{"compound": "CoRh3S8", "space_group": "R-3", "method": "r2SCAN", "mean atomic volume [Å³/atom]": 15.4}
{"compound": "α-ThCl4", "method": "r2SCAN+rVV10", "mean atomic volume [Å³/atom]": 26.4, "experiment": "ThCl4 (I41/amd): volume 26.88 Å³/atom (diffraction)"}
{"compound": "LaCo2B3", "space_group": "I4/mmm", "method": "r2SCAN", "mean atomic volume [Å³/atom]": 12.3}
{"compound": "Mn2Ni4AlSi", "space_group": "R-3m", "method": "r2SCAN", "mean atomic volume [Å³/atom]": 11.7}
{"compound": "DySCl", "space_group": "P21/c", "method": "PBE", "mean atomic volume [Å³/atom]": 25.0}
{"compound": "LiAcSiS4", "space_group": "Ama2", "method": "HSEsol", "mean atomic volume [Å³/atom]": 22.5}
{"compound": "BaRh3B2", "space_group": "P6/mmm", "method": "r2SCAN", "mean atomic volume [Å³/atom]": 14.1}
{"compound": "Zr5MnSn3", "space_group": "P63/mcm", "method": "r2SCAN", "mean atomic volume [Å³/atom]": 21.5}
{"compound": "Fe3O4", "space_group": "Pmma", "method": "PBE+U", "mean atomic volume [Å³/atom]": 11.4, "experiment": "Fe3O4 (Fd-3m): volume 10.51 Å³/atom (14 K, diffraction)"}
{"compound": "BaCdBi2", "space_group": "I4/mmm", "method": "r2SCAN", "mean atomic volume [Å³/atom]": 34.4}
{"compound": "Lu5Pb3", "space_group": "P63/mcm", "method": "r2SCAN", "mean atomic volume [Å³/atom]": 27.0}
{"compound": "La9Ni2Te8", "space_group": "R-3m", "method": "r2SCAN", "mean atomic volume [Å³/atom]": 31.8}
{"compound": "ordered Zr0.5Ti0.5C", "space_group": "R-3m", "method": "r2SCAN", "mean atomic volume [Å³/atom]": 11.6}
{"compound": "SrAgSn", "space_group": "P-6m2", "method": "r2SCAN", "mean atomic volume [Å³/atom]": 27.7}
{"compound": "Mn2O3(OH)", "space_group": "P21/m", "method": "r2SCAN+rVV10", "mean atomic volume [Å³/atom]": 9.1}
{"compound": "TaTe", "space_group": "P4/nmm", "method": "r2SCAN+rVV10", "mean atomic volume [Å³/atom]": 23.8}
{"compound": "Sr2CdAs2", "space_group": "Cmc21", "method": "PBE", "mean atomic volume [Å³/atom]": 29.4, "experiment": "volume 28.52 Å³/atom (150 K, diffraction)"}
{"compound": "ordered Na0.5Li0.5PtZn2", "space_group": "P4/mmm", "method": "r2SCAN", "mean atomic volume [Å³/atom]": 14.5}
{"compound": "LaBiTe3", "space_group": "R-3m", "method": "r2SCAN+rVV10", "mean atomic volume [Å³/atom]": 37.3}
{"compound": "KAuO2", "space_group": "Cmcm", "method": "r2SCAN+rVV10", "mean atomic volume [Å³/atom]": 18.1, "experiment": "KAuO2 (Pmmm): volume 15.75 Å³/atom (diffraction)"}
{"compound": "CaZn2In", "space_group": "Pmma", "method": "r2SCAN", "mean atomic volume [Å³/atom]": 20.9}
{"compound": "CoRu2Ga2Al", "space_group": "P4/mmm", "method": "r2SCAN", "mean atomic volume [Å³/atom]": 12.9}
{"compound": "B19 TiPd", "space_group": "Pmma", "method": "PBE", "mean atomic volume [Å³/atom]": 15.7, "experiment": "TiPd (Pm-3m): volume 16.08 Å³/atom (diffraction)"}
{"compound": "Y2NBr2", "space_group": "P-3m1", "method": "r2SCAN+rVV10", "mean atomic volume [Å³/atom]": 22.3}